Calculated properties

HSE06 hybrid DFT run on Ba5As4 (space group Cmce) finished: calculated energy gap = 1.15 eV
HSE06 hybrid DFT run on Sr2UVO6 (space group P21/c) finished: calculated energy gap = 2.99 eV
r2SCAN meta-GGA run on GaSnF5 (space group C2/c) finished: calculated energy gap = 4.24 eV
HSE06 hybrid DFT run on C13H12S2 (space group P21212) finished: calculated energy gap = 4.32 eV
HSE06 hybrid DFT run on MgZnIn2F6 (space group Fm-3m) finished: calculated energy gap = 3.61 eV
HSE06 hybrid DFT run on Te (space group P63mc) finished: calculated energy gap = 0.37 eV [observed: Te (trigonal): band gap 0.33 eV (300 K, direct)]
HSE06 hybrid DFT run on Nb3Cr8Si8 (space group Pnma) finished: calculated energy gap = 0.00 eV
r2SCAN meta-GGA run on CaAu2Al2 (space group I4/mmm) finished: calculated energy gap = 0.00 eV
HSE06 hybrid DFT run on InTe (space group R-3m) finished: calculated energy gap = 0.96 eV [observed: InTe (I4/mcm): band gap 0.22 eV (polycrystal, optical absorption)]
r2SCAN meta-GGA run on SrPd(SeO3)2 (space group C2/c) finished: calculated energy gap = 1.89 eV
HSE06 hybrid DFT run on AgMnF6 (space group I4/mmm) finished: calculated energy gap = 1.93 eV
HSE06 hybrid DFT run on KAgCl4 (space group C2/c) finished: calculated energy gap = 2.09 eV